Calculated properties

Compound	Space group	System	experimental value	Theory	Remark	Result
ScPtCuZn	#216	-	-	MACE-MPA-0 (machine-learned potential)	-	cell volume per atom 15.7 Å³/atom
Sr2TlInBr6	#146	-	-	DFT-PBEsol	-	bulk modulus B 19 GPa
Nb3Ru6In2Ga	#71	-	-	DFT-PBEsol	-	bulk modulus B 240 GPa
GeHfO4	#65	-	GeHfO4 (I41/a): bulk modulus = 242 GPa	vdW-DF	-	bulk modulus B 196 GPa
CdZn2In2O6	#160	-	-	DFT-HSE06	-	cell volume per atom 13.5 Å³/atom
In4Bi3SbS12	#6	-	-	DFT-r2SCAN	-	average high-frequency dielectric constant 8.281; polarization-averaged long-wavelength refractive index 2.878
Mg8SeSTe6	Pm	+2% uniaxial strain along [010], other dimensions held	-	DFT-HSE06	-	calculated minimum direct band gap 3.202 eV; E_strained − E_unstrained 2.332 meV/atom; tension-positive uniaxial stress 1.185 GPa
Ba2LaTaO6	#148	-	-	DFT-r2SCAN	-	E_f -3.38 eV atom⁻¹
In2SeBr4	I4/mmm	-	-	DFT-HSE06	-	calculated minimum direct band gap 2.272 eV
tin dioxide	#72	-	SnO2 (tetragonal, P42/mnm): formation enthalpy = -580.7 kJ/mol (298 K)	MACE-MPA-0 (machine-learned potential)	-	E_f -1.54 eV atom⁻¹
MgCdZn2Te4	#111	-	-	DFT-PBEsol	-	C13 36.68 GPa; C33 61.47 GPa; C44 22.53 GPa; Poisson's ratio (Voigt–Reuss–Hill average) 0.327; polycrystalline longitudinal elastic wave velocity vl 3.561 km s⁻¹; shear sound speed (polycrystalline) 1.804 km s⁻¹
Ba2Ga	#139	-	-	WC	-	density of states within about 0.2 eV of the Fermi energy 0.717 states/eV per atom; mean Fermi speed 4.866 10⁵ m/s
TlInTeS4	I-4	-	-	EV93	-	average high-frequency dielectric constant 7.621; polarization-averaged long-wavelength refractive index 2.761
CrB-type vanadium monoboride	-	under biaxial strain of +2.4% in the (100) plane	unstrained VB (Cmcm): volume = 9.16 Å³/atom (295 K, diffraction)	DFT-HSE06	-	cell volume per atom 9.1 Å³/atom
copper germanium sulfide	#157	-	Cu2GeS3 (Cc): band gap = 1.59 eV (exciton photoluminescence)	DFT-HSE06	-	calculated energy gap 0.00 eV
Y2Au2Te	#38	-	-	DFT-HSE06	-	calculated energy gap 0.00 eV
Ni2CuTi	#139	-	-	DFT-r2SCAN	-	in-plane ρλ product 14.84 10⁻¹⁶ Ω m²; ρλ figure of merit for c-axis transport 8.992 10⁻¹⁶ Ω m²
lead telluride	#194	+1.6% uniaxial deformation along [11-20]	unstrained PbTe (Fm-3m): volume = 29.18 Å³/atom (diffraction)	DFT-HSE06	-	cell volume per atom 35.4 Å³/atom
CaGe2O5	P-1	-	-	rigid-ion Morse (force field)	doubtful; without LO-TO splitting	highest Γ-point phonon frequency 942 cm^-1
ordered AlP0.4As0.6	#119	under biaxial strain of -1% in the (110) plane	-	DFT (LDA)	-	cell volume per atom 21.1 Å³/atom
MgSrPdAg	#160	-	-	DFT-PBEsol	-	electrical resistivity at 300 K 7.9 μΩ·cm
LaMnSbO6	P312	-	-	DFT-PBEsol	-	E_f -2.22 eV atom⁻¹
Rb2SeBr4	#139	-	-	DFT-r2SCAN	-	min. optical phonon freq. at Γ (imag. as negative) 27.24 cm^-1; average high-frequency dielectric constant 3.188; polarization-averaged long-wavelength refractive index 1.786; extraordinary minus ordinary refractive index -0.370
YZrBi	#139	-	-	r²SCAN+SOC	-	density of states within about 0.2 eV of the Fermi energy 0.972 states/eV per atom
NiCuTe	F-43m	-	-	DFT-HSE06	-	min. optical phonon freq. at Γ (imag. as negative) 115.6 cm^-1
Ca2PdAgP2	#187	-	-	MACE-MPA-0 (machine-learned potential)	-	bulk modulus B 69 GPa
FeSi-type osmium monosilicide	-	-	band gap = 0.34 eV (cubic FeSi type, 300 K)	WC	-	calculated energy gap 0.49 eV
TaRhNiMn	#119	-	-	DFT (LDA)	-	magnetic moment per atom 0.00 μB per atom
Mg2Zn2SSe3	R3m	-	-	DFT-r2SCAN	-	min. optical phonon freq. at Γ (imag. as negative) 42.97 cm^-1
ordered InP0.6As0.4	#5	-	InP0.6As0.4 (alloy, F-43m): band gap = 0.93 eV (film, 4 K, photoluminescence)	HISS	-	calculated energy gap 1.43 eV
Mn2CoAl	F-43m	+0.5% uniaxial strain along [001]	-	DFT-HSE06	-	calculated energy gap 0.00 eV
B2PAs	P-4m2	at 16 GPa	-	SOGGA11	doubtful	total (electronic + ionic) dielectric constant 10.1